DFT results

InS in P63/mmc, #194, free-standing 2D crystal, number of layers: 1 by PET-OMAD-S+D3(BJ) (machine-learned potential) -> energy of formation -0.50 eV/atom
Ga3AlP2As2 in P3m1, #156, neutral native aluminum interstitial, 32-atom supercell by PBEsol -> theoretical widest gap near the Fermi level 0.807 eV, theoretical gap between filled and empty levels 0.000 eV
TiVO3 in R3c by revPBE -> largest spin moment on one atom 1.693 μB
1T-HfSe2, free-standing 2D crystal, 4-layer stack by LDA -> ionization energy 5.53 eV
SbTe2I in Pmma, #51, neutral iodine-site vacancy, 32-atom host supercell, chemical potentials taken from the elemental phases by r2SCAN+D3(BJ) (remark: doubtful: it includes the strain energy of another functional's geometry) -> defect formation energy 1.88 eV
Nb2AlC MAX phase(11-20), 6.2-Å-thick slab by PBE -> mean distance to the nearest neighbour 2.255 Å, distance between the film's outermost nuclei 4.608 Å, shortest distance between two atoms 2.055 Å
CuO(1 0 1) in P42/mmc, #131, 5.0-Å-thick slab by PBE (remark: doubtful: it includes the strain energy of another functional's geometry) -> surface energy 0.80 J/m2
tiemannite (HgSe), (1 1 0) slab, 8.7-Å-thick slab by HSE06 -> theoretical band gap 1.28 eV; vs experiment: bulk HgSe (F-43m): band gap = 0.0 eV (zero-gap material)
Hf3P2Se2S in Amm2, #38 by PBE (remark: doubtful: the cell and its end members may not have kept one structure) -> energy of mixing from Hf3P2S3 and Hf3P2Se3 in the P-62m structure -0.050 meV/atom
Ge2Si3C3Sn2(11-20) in R3m, #160, 5.4-Å-thick slab by r²SCAN -> density of states within about 0.2 eV of the Fermi level 0.442 states/eV per atom
InGaSTe in Pmn21, #31 by PBEsol -> volume 25.1 Å³/atom
Li2MgMnPd4 in R-3m, #166 by PBEsol -> density of states within about 0.4 eV of the Fermi level 0.266 states/eV per atom, spin polarisation near the Fermi level -5.24 %, largest spin moment on one atom 3.827 μB
B2 RuAl by PBE -> lattice constant a 3.004 Å, density 7.847 g/cm³, mean distance to the nearest neighbour 2.601 Å, shortest distance between two atoms 2.601 Å; vs experiment: a = 2.992 Å (quoted from Fleischer et al.), density = 7.87 g/cm³ (CsCl type (B2), theoretical density)
K3NaTe2O6 in P-3 by PBEsol -> elastic constant C33 57.47 GPa, elastic constant C44 13.52 GPa, highest zone-centre vibration of the computed cell 739.2 cm⁻¹, energy of mixing from K2TeO3 and Na2TeO3 in the P-3 structure 6.937 meV/atom, Poisson's ratio (Hill average) 0.245, longitudinal speed of sound in a polycrystal 3.646 km/s
ZrNbCN(11-20) in R3m, #160, 8.0-Å-thick slab by PBEsol -> surface energy 3.06 J/m2
BaSrHfTiO6 in Pmmm, #47 by r²SCAN (remark: doubtful) -> hole mass (harmonic mean over directions) 1.262 m_e
Cd(0 0 1) in Fm-3m, #225, 6.8-Å-thick slab by revPBE+D3(BJ) -> work function 3.81 eV; vs experiment: Cd (hexagonal close-packed, P63/mmc): work function = 4.07 eV (photoelectric)
Sn2GeSiO8 in P2/m, #10 by rigid-ion Morse (force field) (remark: doubtful: the cell and its end members may not have kept one structure) -> energy of mixing from Ge3SiO8 and Sn3SiO8 in the P2/m structure 15.06 meV/atom
ZrTiSe4 in Cmmm, #65 by PBEsol -> volume 23.9 Å³/atom; vs experiment: ZrTiSe4 (P2/m): volume = 23.13 Å³/atom (diffraction)
TaNbC2 in P-6, #174 by PET-OMat-S (machine-learned potential) (remark: doubtful: the cell's symmetry or starting geometry may have kept it from a lower structure) -> energy of formation -0.16 eV/atom
AgCuAl2(1 1 0) in P4mm, #99, 9.9-Å-thick slab by PBE -> density of states within about 0.2 eV of the Fermi level 0.428 states/eV per atom
Mg6As2PBr3 in R32, #155 by TPSS -> energy of formation -0.81 eV/atom
θ-Al2O3(1 0 0) in C2/m, #12, 17.4-Å-thick slab by PBE -> ionization energy 6.83 eV
AgGaS2, thin (110)-oriented layer, with a thickness of about 8 Å, orientation given in the ordered crystal's own axes by PBE -> electron affinity 4.32 eV
GeSb2Se4 in R3m, #160 by rev-vdW-DF2 -> lattice constant a 4.021 Å, lattice constant c 38.97 Å
CaC2-type LuC2 in I4/mmm, (100) surface, 8.8 Å film by revPBE+D3(BJ) -> density of states within about 0.2 eV of the Fermi level 0.306 states/eV per atom
Mo2Se3Te in Pmm2, neutral Se vacancy (site 3 of 3), 24-atom cell by PBE+D3(BJ) -> mean outward shift of the defect site's first shell of neighbours -0.040 Å, largest shift of a host atom 0.070 Å
YIrC2 in Amm2, (010) surface, 11.6 Å film by r²SCAN (remark: doubtful: it includes the strain energy of another functional's geometry) -> surface energy 2.09 J/m2
ZrSe3 in P21/m, #11 by PBE+D3(BJ) -> lattice constant a 5.355 Å, lattice constant b 3.727 Å, lattice constant c 9.348 Å; vs experiment: a = 5.411, b = 3.749, c = 9.44 Å (on the paper's own axes)
In3PAsSb(1 0 0) in Imm2, #44, 8.7-Å-thick slab by PBE -> ionization energy 4.66 eV
IrCo2 in P-3m1, (11-20) surface, 5.3 Å film by PBE -> mean distance to the nearest neighbour 2.390 Å, distance between the film's outermost nuclei 3.730 Å, shortest distance between two atoms 2.343 Å
δ′-Ti2N(1 0 0) in I41/amd, #141, 6.2-Å-thick slab by AM05 (remark: doubtful: it includes the strain energy of another functional's geometry) -> surface energy 2.14 J/m2